## Ge2Ga2Te5 in P-3m1
r2SCAN+rVV10 results
atomic volume: 27 Å³/atom

## rock salt BrCs in Fm-3m
GGA-PBE results
atomic volume: 51 Å³/atom

## Zn2STe in P3m1
PET-MAD-S 1.6 (machine-learned potential) results
atomic volume: 24 Å³/atom

## Ni2CuSn in Fm-3m
optB88-vdW results
atomic volume: 14 Å³/atom
observed: volume 13.05 Å³/atom (diffraction)

## monoclinic HfN3Zr2 in P2/m, -0.75% biaxial strain parallel to (001)
SevenNet-0 (machine-learned potential) results
atomic volume: 12 Å³/atom

## orthorhombic Mo3N2Ti in Imm2, +2% biaxial strain parallel to (001)
DFT-LDA results
atomic volume: 12 Å³/atom

## HfSnSe4 in R-3m, at 6 GPa
GGA-PBEsol results
atomic volume: 21 Å³/atom

## tetragonal Be2Ge2Li in P4/nmm
GGA-PBE results
atomic volume: 15 Å³/atom